Q: What does MACE-MPA-0 (machine-learned potential) give for Sc3Ga2N5 [C2/m]?
A: The shear modulus (Hill average) is 105.3 GPa and the Young's modulus (Hill average) is 268.1 GPa.

Q: What does DFT (PBEsol) give for MnFeCo3Ni3 [P4mm] (+4.5% uniaxial strain parallel to [001])?
A: The net moment is 1.38 μB per atom.

Q: What does DFT (PBEsol) give for NbW [Pm-3m]?
A: The volume is 16.4 Å³ per atom.

Task: estimate the DFT (PBEsol) result for Sn2Si4CGe5 [Cm] (external pressure of 4 GPa).
Answer: density of states within about 0.4 eV of the Fermi level 0.128 states/eV per atom

Q: What does DFT (PBE) give for MgAgP [Pnma] ((001) biaxial strain, ε∥ = +3%, ε⊥ = 0)?
A: The energy relative to the unstrained cell is 14.19 meV/atom and the mean in-plane stress, positive in tension is 3.970 GPa.

Task: estimate the DFT (PBEsol) result for Ca2ZnMoO6 [I4/m].
Answer: volume 11.6 Å³ per atom

Q: What does DFT (PBEsol) give for CdZn3O4 [P3m1]?
A: The lowest optical phonon at the zone centre (negative if imaginary) is 44.82 cm⁻¹.

Task: estimate the DFT-LDA result for InTe [C2/m].
Answer: bulk modulus 29 GPa
When InTe (I4/mcm) is measured, the bulk modulus is 28.7 GPa (high-pressure diffraction).

Q: What does LAK give for Sr2CuWO6 [I4/m]?
A: The largest spin moment on one atom is 0.717 μB.
Experiment gives it an ordered moment of 0.57 μB (for Cu, at 3 K, by neutron diffraction, on a powder).

Task: estimate the B3PW91 result for orthorhombic KNbO3 (initial structure: Pm).
Answer: calculated band gap 3.70 eV

Task: estimate the DFT (PBE) result for TiMoSi4 [Amm2] (+1% biaxial strain parallel to (001)).
Answer: longest distance from Mo to its first shell of neighbours 2.932 Å and strain normal to the (001) plane -1.528 %

Task: estimate the HSE03 result for CuAlAsCl [R3m] (-1.2% biaxial strain parallel to (0001)).
Answer: calculated smallest direct gap 1.990 eV

Q: What does r2SCAN meta-GGA give for V2Ru2O7 [Fd-3m]?
A: The largest spin moment on one atom is 1.970 μB.

Task: estimate the DFT (PBEsol) result for beta-NiMn (external pressure of 5 GPa).
Answer: net moment 2.14 μB per atom

Q: What does DFT (PBEsol) give for Ge5S2Se3 [C2/m]?
A: The energy of formation is -0.26 eV per atom.

Task: estimate the PW91 result for Li2HfMoO6 [C2] (remark: doubtful).
Answer: hole mass (harmonic mean over directions) 2.145 m_e